{"formula": "Hf3Pt2CoAl3", "sg": "No. 189", "xc": "r2SCAN meta-GGA", "E_form [eV per atom]": -0.91}
{"formula": "Au2ZnSnS4", "sg": "No. 121", "xc": "DFT-LDA", "E_form [eV per atom]": -0.27}
{"formula": "InGa3PNBi2", "sg": "No. 25", "xc": "r2SCAN meta-GGA", "E_form [eV per atom]": -0.06}
{"formula": "Ag3CuIn2", "sg": "Amm2", "xc": "r2SCAN meta-GGA", "remark": "doubtful: it includes the strain energy of another functional's geometry", "E_form [eV per atom]": 0.00}
{"formula": "Ta2V4FeIr", "sg": "No. 6", "xc": "N12", "remark": "doubtful: it includes the strain energy of another functional's geometry", "E_form [eV per atom]": -0.25}
{"formula": "HfPd", "sg": "P4/nmm", "xc": "DFT (PBEsol)", "E_form [eV per atom]": -0.63, "expt.": "HfPd (Cmcm): formation enthalpy -134.8 kJ/mol, or -0.6986 eV/atom (high-temperature mixing calorimetry at 1400 K)"}
{"formula": "Mg2MoO4", "sg": "No. 15", "xc": "DFT (PBEsol)", "E_form [eV per atom]": -2.11}
{"formula": "RbNaCu2H4", "sg": "F-43m", "xc": "r2SCAN meta-GGA", "E_form [eV per atom]": -0.08}